Computed values

MACE-MPA-0 (machine-learned potential) run on Ba2ZnSeO6 (Fm-3m, cubic) finished: lowest zone-center optical phonon frequency (negative if imaginary) = 102.5 cm^-1
GGA-PBE run on CdCl2 (cadmium chloride), two-dimensional (2D) nanosheet, -0.8% biaxial strain in its plane finished: lowest zone-center optical phonon frequency (negative if imaginary) = 118.5 cm^-1
PET-OMAD-S (machine-learned potential) run on anti-NiAs-type niobium nitride, +2% uniaxial strain along [0001] finished: lowest zone-center optical phonon frequency (negative if imaginary) = 184.7 cm^-1
PET-MAD-S 1.6 (machine-learned potential) run on Cd2SeTe (P-4m2, tetragonal), +1% biaxial strain in the (001) plane finished: lowest zone-center optical phonon frequency (negative if imaginary) = 33.66 cm^-1
MACE-MPA-0 (machine-learned potential) run on Ti3VO8 (Cm, monoclinic) finished: lowest zone-center optical phonon frequency (negative if imaginary) = 82.29 cm^-1
DFT-LDA run on KCuTiN2 (P-4m2) finished: lowest zone-center optical phonon frequency (negative if imaginary) = 100.5 cm^-1
SevenNet-l3i5 (machine-learned potential) run on Al2YLuO6 (P3m1, trigonal) finished: lowest zone-center optical phonon frequency (negative if imaginary) = 44.94 cm^-1
PET-OMat-S (machine-learned potential) run on Sn5C3 (P-43m) finished: lowest zone-center optical phonon frequency (negative if imaginary) = 69.07 cm^-1
PET-OMAD-S (machine-learned potential) run on TaN (P63/mmc), on the lattice of HfN finished: lowest zone-center optical phonon frequency (negative if imaginary) = 71.42 cm^-1
SevenNet-l3i5 (machine-learned potential) run on W3SeO12 (Pmm2, orthorhombic) finished: lowest zone-center optical phonon frequency (negative if imaginary) = -100.4 cm^-1
PET-OMat-S (machine-learned potential) run on In2GaAsSb2 (Pmn2_1, orthorhombic) finished: lowest zone-center optical phonon frequency (negative if imaginary) = 31.79 cm^-1
SevenNet-0 (machine-learned potential) run on SnO2 (tin dioxide), two-dimensional (2D) nanosheet finished: lowest zone-center optical phonon frequency (negative if imaginary) = 355.5 cm^-1
GGA-PBE run on MnAu2 (I4/mmm, tetragonal), at 10 GPa finished: lowest zone-center optical phonon frequency (negative if imaginary) = 121.7 cm^-1
r²SCAN run on LaFeSi (P4/nmm, tetragonal), -4.5% uniaxial strain along [001], other dimensions held finished: lowest zone-center optical phonon frequency (negative if imaginary) = 99.49 cm^-1
GGA-PBEsol run on RuSe2 (ruthenium diselenide) (Pnnm, orthorhombic) finished: lowest zone-center optical phonon frequency (negative if imaginary) = 125.8 cm^-1
rigid-ion Morse (force field) run on Mg4ZnO5 (R-3m, rhombohedral) finished: lowest zone-center optical phonon frequency (negative if imaginary) = 112.8 cm^-1
MACE-MPA-0 (machine-learned potential) run on Pt2AlCu9 (P4/mmm) finished: lowest zone-center optical phonon frequency (negative if imaginary) = 69.92 cm^-1
MACE-MPA-0 (machine-learned potential) run on InGaSb2 (P3m1, trigonal) finished: lowest zone-center optical phonon frequency (negative if imaginary) = 25.31 cm^-1
GGA-PBEsol run on wurtzite aluminum antimonide finished: lowest zone-center optical phonon frequency (negative if imaginary) = 44.19 cm^-1
PET-OMAD-S (machine-learned potential) run on hexagonal cadmium selenide, +1.2% biaxial strain in the (0001) plane finished: lowest zone-center optical phonon frequency (negative if imaginary) = 32.96 cm^-1
GGA-PBE run on GeO2 (germanium dioxide) (R32, rhombohedral) finished: lowest zone-center optical phonon frequency (negative if imaginary) = -72.29 cm^-1, average ε_∞ = 2.476, mean long-wavelength refractive index = 1.573 [expt.: GeO2 (P42/mnm): electronic permittivity = 4.1 (in the basal plane); GeO2 (amorphous): refractive index = 1.607 (at 589 nm)]
r²SCAN+rVV10 run on In3GaSe3S (P3m1, trigonal) finished: lowest zone-center optical phonon frequency (negative if imaginary) = 23.15 cm^-1
GGA-PBE run on Ge3Si3N8 (P-6, hexagonal), +1% biaxial strain in the (0001) plane finished: lowest zone-center optical phonon frequency (negative if imaginary) = 137.7 cm^-1
GGA-PBE run on wurtzite cadmium telluride (P6_3mc, hexagonal) finished: lowest zone-center optical phonon frequency (negative if imaginary) = 29.71 cm^-1